First-principles data

When rutile-type silicon dioxide (at 4 GPa) is calculated with non-SCC DFTB (tight binding), the atomic volume is 7.4 Å3/atom. Experimentally, SiO2 (P42/mnm) at ambient pressure has a volume of 7.77 Å³/atom (diffraction). When SnO2 [P42/nmc] is calculated with AM05, the atomic volume is 11.7 Å3/atom. In experiments on SnO2 (P42/mnm), the volume is 11.92 Å³/atom (diffraction). We ran PET-OMat-S (machine-learned potential) on TaGe2 [I4/mmm] (+3% uniaxial strain along [100]) and found that its atomic volume is 16.7 Å3/atom. Experimentally, unstrained TaGe2 (P6222) has a volume of 15.79 Å³/atom (diffraction). When Mg3Pb3Zn2S8 (magnesium lead zinc sulfide) [C2/m, No. 12] is calculated with MACE-MPA-0+D3(BJ) (machine-learned potential), the atomic volume is 20.5 Å3/atom. We ran r2SCAN on Ba3Ti2SnO9 (barium titanium tin oxide) [Cmmm, No. 65] (at 2.5 GPa) and found that its atomic volume is 13.0 Å3/atom. We ran rev-vdW-DF2 on SSeW [P3m1, No. 156] (biaxially strained by +0.8% in the (0001) plane) and found that its atomic volume is 19.7 Å3/atom. We ran PET-OMAD-S (machine-learned potential) on YScInN3 (yttrium scandium indium nitride) [Cmcm, No. 63] and found that its atomic volume is 12.7 Å3/atom. We ran AM05 on CdHgS2 (cadmium mercury sulfide) [Cm, No. 8] (-1% uniaxial strain parallel to [100]) and found that its atomic volume is 25.4 Å3/atom.